How well do first-principles methods describe C6H18ClN3O7S (P31c)?

### Volume
| source | value | notes |
|---|---|---|
| experiment | 8.16 Å³/atom | 300 K, diffraction |
| r²SCAN+rVV10 | 7.82 Å³/atom | calculated |